{"compound": "HfCoNi2Be2", "space_group": "Cmmm", "method": "DFT (r2SCAN)", "cell volume per atom [Å^3/atom]": 11}
{"compound": "AsF₈Sb", "space_group": "P1", "method": "r2SCAN+D4", "cell volume per atom [Å^3/atom]": 16, "experiment": "AsF8Sb (P21/m): volume = 15.48 Å³/atom (diffraction)"}
{"compound": "Na2RuTeO6", "space_group": "R3", "method": "DFT (r2SCAN)", "cell volume per atom [Å^3/atom]": 13}
{"compound": "NbMo2B6", "space_group": "P6/mmm", "method": "DFT (r2SCAN)", "cell volume per atom [Å^3/atom]": 9}